LaNi2P2 (I4/mmm) by DFT (PBE) -> cell volume per atom 16 A^3/atom; vs lab value: volume = 15.47 Å³/atom (diffraction)
MgLu2O4 (I4/mmm) by MACE-MPA-0 (machine-learned potential) -> cell volume per atom 12 A^3/atom
cadmium selenate (Cmcm), +0.75% uniaxial strain along [100] by SevenNet-l3i5 (machine-learned potential) -> cell volume per atom 15 A^3/atom
Hf3SiO8 (P2/m) by DFT (PBEsol) -> cell volume per atom 11 A^3/atom
Au5Sn (R32), -1.5% uniaxial strain along [1-100] by DFT-LDA -> cell volume per atom 17 A^3/atom; vs lab value: unstrained Au5Sn (R32): volume = 17.88 Å³/atom (diffraction)
Zr2Mo5CrN8 (P2/m), at 3 GPa by DFT (r2SCAN) -> cell volume per atom 10 A^3/atom
Ta2Nb2CuAgAl10 (I4/mmm), +2% biaxial strain in the (001) plane by DFT (PBE) -> cell volume per atom 17 A^3/atom
YIn4N5 (I4/m), -0.75% biaxial strain in the (001) plane by DFT (r2SCAN) -> cell volume per atom 13 A^3/atom
BaPbZr2O6 (Pmm2), +0.8% uniaxial strain along [001] by MACE-MPA-0 (machine-learned potential) -> cell volume per atom 15 A^3/atom
La2YAlO6 (R-3) by DFT (PBEsol) -> cell volume per atom 13 A^3/atom
half-Heusler TiCoSb (F-43m), at 4 GPa by r2SCAN+rVV10 -> cell volume per atom 16 A^3/atom
ZrO2 (P3121) by MACE-MPA-0+D3(BJ) (machine-learned potential) -> cell volume per atom 26 A^3/atom; vs lab value: ZrO2 (P21/c): volume = 11.70 Å³/atom (diffraction)
PbMg2I6 (R3m) by DFT-LDA -> cell volume per atom 34 A^3/atom
IrPt2PdSi4 (Pm) by DFT (PBEsol) -> cell volume per atom 15 A^3/atom
ZrNbRu2Si2 (Pm), -1% uniaxial strain along [100] by PET-MAD-S 1.6 (machine-learned potential) -> cell volume per atom 15 A^3/atom
RbAgCuBr4 (P42/mmc), -1% biaxial strain in the (100) plane by PET-OMat-S (machine-learned potential) -> cell volume per atom 37 A^3/atom
ordered Sn0.25Si0.25Ge0.5 (R3m), +0.8% uniaxial strain along [0001] by PET-MAD-S 1.6 (machine-learned potential) -> cell volume per atom 25 A^3/atom
GeSiCSn (Pmn21), -1% uniaxial strain along [001] by PBEsol+D3(BJ) -> cell volume per atom 18 A^3/atom
HfTaNbSe6 (P3m1) by rev-vdW-DF2 -> cell volume per atom 23 A^3/atom
cubic lead titanate (Pm-3m) by TPSS -> cell volume per atom 12 A^3/atom; vs lab value: PbTiO3 (P4mm): volume = 12.63 Å³/atom (diffraction)
RuWO5 (I4mm), at 1.5 GPa by DFT (PBE) -> cell volume per atom 17 A^3/atom
B2 CuPd (Pm-3m), -1% biaxial strain in the (001) plane by MEAM (force field) -> cell volume per atom 13 A^3/atom; vs lab value: unstrained CuPd (Pm-3m): volume = 13.34 Å³/atom (diffraction)
hydrophilite (calcium chloride) by DFT-LDA -> cell volume per atom 25 A^3/atom; vs lab value: volume = 28.09 Å³/atom (diffraction)
rock-salt CsBr (Fm-3m) by DFT (PBEsol) -> cell volume per atom 47 A^3/atom